Computed values

When WNi7 (P-6m2) (+1.5% uniaxial strain along [1-100]) is calculated with SOGGA11, the density of states within about 0.2 eV of the Fermi energy is 1.259 states/eV per atom, the strain energy is 1.849 meV atom⁻¹ and the σ_uniaxial (tensile > 0) is 3.132 GPa.

We ran OFR2 on TiRbBr3 (#194) ((11-20) biaxial strain, ε = -1.6%) (remark: doubtful) and found that its spin polarization ratio near the Fermi energy is 77.86 %.

We ran DFT (PBEsol) on HgNa4P2 (#166) (under uniaxial strain of +0.75% in the [0001] direction) and found that its length of lattice vector a is 4.964 Å, its unit-cell edge length c is 25.58 Å, its density ρ is 3.235 g/cc, its average distance from each atom to its closest neighbor is 2.692 Å, its smallest first-neighbour distance of mercury is 2.389 Å and its maximum first-shell bond length around mercury is 2.389 Å. When unstrained HgNa4P2 (R-3m) is measured, a = 5.008, c = 25.447 Å (diffraction).

When NaCdF3 (R3c) (+2% uniaxial strain along [11-20]) is calculated with HSE06 hybrid DFT, the calculated direct gap Eg,dir is 5.497 eV, the median ħω of optical transitions is 14.98 eV, the strain energy is 0.921 meV atom⁻¹ and the σ_uniaxial (tensile > 0) is 1.144 GPa.